perovskite LaPdO3: theory against experiment

Volume: expt.: 12.86 Å³/atom (diffraction) | calculated: r2SCANh 12.93 Å³/atom; r2SCAN+rVV10 12.88 Å³/atom; DFT (PBE) 13.31 Å³/atom; DFT (r2SCAN) 13.01 Å³/atom